Computed values

PbSn [R-3m], (10-10) in-plane biaxial strain of +3%, no out-of-plane cell relaxation by DFT-PBEsol => N(E) within ~0.2 eV of EF 0.546 states/eV per atom, Fermi-surface average of vF 12.64 10⁵ m/s, half-trace of the in-plane stress tensor (compression negative) 2.620 GPa
CdPbS2 [P4/mmm], P = 2 GPa by DFT-r2SCAN => N(E) within ~0.2 eV of EF 0.101 states/eV per atom
FeCoMnNi [Pmmm], +2% uniaxial strain along [100], other dimensions held by revTPSS => N(E) within ~0.2 eV of EF 1.293 states/eV per atom, Fermi-surface average of vF 2.679 10⁵ m/s, spin polarization near the Fermi level 26.87 %, maximum site-projected spin moment 1.938 μ_B
YAg2P2 [I4/mmm] by DFT-PBE => N(E) within ~0.2 eV of EF 0.409 states/eV per atom, ħω_p (directional average) 5.377 eV, in-plane Drude plasma frequency 4.272 eV, unscreened plasma frequency along c 7.087 eV, ρ0λ averaged over transport directions 12.82 10⁻¹⁶ Ω m², bulk resistivity × MFP, basal plane 18.00 10⁻¹⁶ Ω m²
Pt3Ag [Pm-3m] by DFT (LDA) (remark: doubtful) => N(E) within ~0.2 eV of EF 0.887 states/eV per atom
Sc2ZnPb [P4/mmm] by DFT (LDA) => N(E) within ~0.2 eV of EF 0.657 states/eV per atom, Fermi-surface average of vF 3.089 10⁵ m/s
TiTaAl6 [Cmmm], +3% biaxial strain in the (001) plane by DFT-r2SCAN => N(E) within ~0.2 eV of EF 0.274 states/eV per atom
stannite Cu2MnSnS4 by DFT-PBE => N(E) within ~0.2 eV of EF 0.121 states/eV per atom, spin polarization near the Fermi level 18.48 %, maximum site-projected spin moment 3.951 μ_B; vs measured: ordered moment = 4.28 μB (for Mn, at 2 K, by neutron diffraction, on a single crystal)
PtCoGe [F-43m] by DFT-PBEsol => N(E) within ~0.2 eV of EF 0.566 states/eV per atom, Fermi-surface average of vF 5.018 10⁵ m/s, ħω_p (directional average) 5.383 eV, ρ0λ averaged over transport directions 9.653 10⁻¹⁶ Ω m²
ZrSnSe2Te2, two-dimensional structure, uniaxial strain of +4.8% parallel to the shortest primitive vector, no Poisson relaxation by DFT-PBE (remark: doubtful) => N(E) within ~0.2 eV of EF 0.339 states/eV per atom
TaWS2Te2 [P-6m2] by revTPSS => N(E) within ~0.2 eV of EF 0.604 states/eV per atom
SnTiC2 [R-3m] by DFT-PBE => N(E) within ~0.2 eV of EF 0.207 states/eV per atom, Fermi-surface average of vF 5.030 10⁵ m/s